With DFT (r2SCAN), we obtain for ferroelectric LiNbO3 (R3c) a calculated min. direct gap of 3.923 eV. As measured, it has a smallest direct gap of 4.0 eV (single crystal, 298 K, direct transition).

Calculations on TaSbO5 (I4mm) with HSE06@PBE yield a calculated min. direct gap of 3.920 eV.

Calculations on ordered Hf0.5Zr0.5Cl4 (P2) (+1.5% biaxial (001) strain at constant perpendicular cell length) with PBE0@PBE yield a calculated min. direct gap of 6.045 eV.

With HSE06@PBE, we obtain for NaLiAs2F12 (R-3m) (pressurized to 6 GPa) a calculated min. direct gap of 7.615 eV.

With DFT-PBEsol, we obtain for Pb2HfSnO6 (P4mm) ((001) in-plane biaxial strain of -0.5%) a calculated min. direct gap of 2.662 eV.

With PBE0, we obtain for half-Heusler TiCoSb (F-43m) (-2.4% uniaxial strain parallel to [110]) a calculated min. direct gap of 3.139 eV.

With GW (G₀W₀@PBEsol), we obtain for BaTiO3 (Amm2) a calculated min. direct gap of 3.855 eV. As measured, BaTiO3 (tetragonal, P4mm) has a smallest direct gap of 3.13 eV (single crystal, 298 K, from k^2 extrapolation, optical absorption edge).

With HSE06@PBE, we obtain for CaCdAsI (Pmm2) (pressurized to 1 GPa) a calculated min. direct gap of 2.072 eV.

With HSE06@PBE, we obtain for CaCdAsBr (Pmm2) a calculated min. direct gap of 2.062 eV.

Calculations on zinc-blende BP (F-43m) (-1.5% uniaxial strain along [111]) with GFN1-xTB (tight binding) yield a calculated min. direct gap of 3.059 eV. Measurements on BP (F-43m) find a smallest direct gap of 4.25 eV (film, photo- and electroreflectance).

With SCAN, we obtain for tetragonal PbTiO3 (P4mm) (+1.6% uniaxial strain along [001]) (remark: doubtful: it relaxed to a cell whose proportions differ from the given one's by over 8%) a calculated min. direct gap of 2.817 eV.

Calculations on HfSnS4 (P3m1) ((0001) in-plane biaxial strain of -2%) with GW (G₀W₀@LDA) yield a calculated min. direct gap of 2.530 eV.

With DFT (LDA), we obtain for GeSiAs2Cl2 (C2) a calculated min. direct gap of 0.739 eV.

With GW (G₀W₀@PBE), we obtain for CuAu-ordered AlGaAs2 (P-4m2) a calculated min. direct gap of 1.402 eV.

Calculations on AlGa2N3 (I-4m2) with DFT (r2SCAN) yield a calculated min. direct gap of 3.077 eV. Experiment gives AlGa2N3 (alloy, P63mc) a band gap of 4.09 eV (film, photoluminescence peak).

Calculations on ordered Ga0.5Al0.5N (P3m1) (+2% uniaxial strain parallel to [0001]) with DFT-PBEsol yield a calculated min. direct gap of 2.649 eV.